Simulation summary

GeHg₃O₄ in P1; r2SCANh; static dielectric constant ε_0: 9.3
α-cesium chloride in Pm3̄m; PBE0; static dielectric constant ε_0: 9.0 [measured: static permittivity = 7.2 (table mostly at 300 K)]
defect chalcopyrite mercury thiogallate; r2SCANh; static dielectric constant ε_0: 10.7
O₁₂Sn₄TiZr₃ in Pm; r2SCANh; static dielectric constant ε_0: 25.9
schafarzikite-type NiO₄Sb₂; r2SCAN, with HSE06's ε∞; static dielectric constant ε_0: 9.7
Ca₂O₈Ti₃ in C2/m; HSEsol; static dielectric constant ε_0: 33.9
AlGeO3 in P-31m; HSE06 hybrid DFT; static dielectric constant ε_0: 7.8
iron diboride in Pnma; r2SCAN meta-GGA; static dielectric constant ε_0: 51.3
Al₂GaN₃ in Cm; r2SCAN meta-GGA; static dielectric constant ε_0: 8.7
KGaTe2 in I-42d; r2SCANh; static dielectric constant ε_0: 11.3
Ca₂H₄Pd in Pnma; HSEsol; static dielectric constant ε_0: 15.0
Li₇NbO₆ in P1; HSE06 hybrid DFT; static dielectric constant ε_0: 15.1
Ba3Fe3SbSi2O14 in P321; r2SCAN+U, with HSE06's ε∞; static dielectric constant ε_0: 12.0
K2HgSnSe4 in I-42m; HSEsol; static dielectric constant ε_0: 10.3
silver tetrafluoroaurate in I4/mcm; PBE0; static dielectric constant ε_0: 5.8
Al₆O₁₁Sr₂ in Pnnm; PBE0; static dielectric constant ε_0: 11.2
alpha-iron(III) oxide in R3̄c; r2SCAN+U, with HSE06's ε∞; static dielectric constant ε_0: 21.3 [measured: static permittivity = 25 (hematite, mineral)]
calcium metagermanate wollastonite; r2SCAN meta-GGA; static dielectric constant ε_0: 7.6 [measured: CaGeO3 (phase not stated): static permittivity = 8.9 (ceramic, at 10 GHz)]
LuN₃Zn₃ in P6₃/mmc; HSE06 hybrid DFT; static dielectric constant ε_0: 20.3
MgO₄Zn₃ in Cm; r2SCAN meta-GGA; static dielectric constant ε_0: 8.1
Sr2ZnSi2O7 in P-421m; r2SCAN0; static dielectric constant ε_0: 7.8 [measured: static permittivity = 8.4 (polycrystal, microwave measurement)]
brannerite-type zinc metavanadate; r2SCAN+U; static dielectric constant ε_0: 19.6 [measured: static permittivity = 14.6 (polycrystal, microwave dielectric measurement)]
Ca₅SSe₄ in I4̄m2; HSEsol; static dielectric constant ε_0: 9.8
BaMg₂S₃ in Immm; r2SCAN+rVV10; static dielectric constant ε_0: 13.6
Ag₂CdGeS₄ in Pmn2₁; r2SCANh; static dielectric constant ε_0: 8.7
Zn3Al2Te6 in R3; HSEsol; static dielectric constant ε_0: 9.6
Ba₂Cu₃GdO₆ in P4/mmm; r2SCAN+U, with HSE06's ε∞; static dielectric constant ε_0: 15.6
B₂Cs₂HfO₆ in R3̄m; r2SCAN meta-GGA; static dielectric constant ε_0: 7.9
Bi₂CuFeO₆ in R3; r2SCAN+U, with HSE06's ε∞; static dielectric constant ε_0: 43.9
F₈Li₅Mn in Cmmm; r2SCAN+U, with HSE06's ε∞; static dielectric constant ε_0: 8.6
AsKSn in P6₃mc; r2SCAN meta-GGA; static dielectric constant ε_0: 11.4
Hg2WO4 in C2/c; r2SCANh; static dielectric constant ε_0: 15.3